{"formula": "Li₃Sr₃Si₂P₂", "sg": "R3m", "xc": "r²SCAN", "V/N [A^3/atom]": 22.3}
{"formula": "1T-Lu₂CCl₂", "xc": "r2SCAN+rVV10", "V/N [A^3/atom]": 20.1}
{"formula": "L21 Fe₂TiSi", "xc": "GGA-PBEsol", "V/N [A^3/atom]": 11.1}
{"formula": "Li2SnS3", "sg": "C2/m", "experimental value": "Li2SnS3 (C2/c): volume = 18.06 Å³/atom (296 K, diffraction)", "xc": "r2SCAN+rVV10", "V/N [A^3/atom]": 18.0}
{"formula": "Li₃Ca₃LaN₄", "sg": "Pm", "xc": "r²SCAN", "V/N [A^3/atom]": 15.9}
{"formula": "LaPdBi", "sg": "P4/nmm", "xc": "r2SCAN+rVV10", "V/N [A^3/atom]": 26.8}
{"formula": "LiPaO₃", "sg": "Pm3̄m", "xc": "r²SCAN", "V/N [A^3/atom]": 16.1}
{"formula": "AcPd₂Al", "sg": "Cmcm", "xc": "r²SCAN", "V/N [A^3/atom]": 24.1}
{"formula": "Pb₂SCl₂", "sg": "P3̄m1", "xc": "r2SCAN+rVV10", "V/N [A^3/atom]": 28.6}
{"formula": "LuY₂Pt", "sg": "Pnma", "xc": "r²SCAN", "V/N [A^3/atom]": 27.3}
{"formula": "NiPtGe", "sg": "P6̄2m", "xc": "r²SCAN", "V/N [A^3/atom]": 13.5}
{"formula": "A-type La₂O₃", "experimental value": "La2O3 (Ia-3): volume = 18.62 Å³/atom (diffraction)", "xc": "r²SCAN", "V/N [A^3/atom]": 16.4}
{"formula": "Th₂Ru₂SnC", "sg": "Immm", "xc": "r²SCAN", "V/N [A^3/atom]": 21.2}
{"formula": "Tm₃Cu₄Si₄", "sg": "Immm", "xc": "r²SCAN", "V/N [A^3/atom]": 16.1}
{"formula": "Sr11Te9Cl4", "sg": "R-3m", "xc": "r2SCAN+rVV10", "V/N [A^3/atom]": 34.9}
{"formula": "AlRh3Te6", "sg": "R-3", "xc": "r²SCAN", "V/N [A^3/atom]": 23.4}
{"formula": "Ag₂HgBr₄", "sg": "Fd3̄m", "xc": "r2SCAN+rVV10", "V/N [A^3/atom]": 28.3}
{"formula": "Pb₂PtBr₆", "sg": "P2₁/c", "xc": "r2SCAN+rVV10", "V/N [A^3/atom]": 29.2}
{"formula": "ThAu₂Zn₂", "sg": "I4/mmm", "xc": "GGA-PBE", "V/N [A^3/atom]": 20.7}
{"formula": "ZnPtF₆", "sg": "R3̄", "experimental value": "volume = 12.37 Å³/atom (diffraction)", "xc": "PBE0", "V/N [A^3/atom]": 13.0}
{"formula": "LiBa₂Pt₂", "sg": "C2/c", "xc": "r²SCAN", "V/N [A^3/atom]": 26.0}
{"formula": "ThClF₃", "sg": "Pnma", "xc": "r2SCAN+rVV10", "V/N [A^3/atom]": 16.2}
{"formula": "LaNiAl", "sg": "P6̄2m", "xc": "r²SCAN", "V/N [A^3/atom]": 20.1}
{"formula": "AlHF2", "sg": "P1", "xc": "r²SCAN", "V/N [A^3/atom]": 10.2}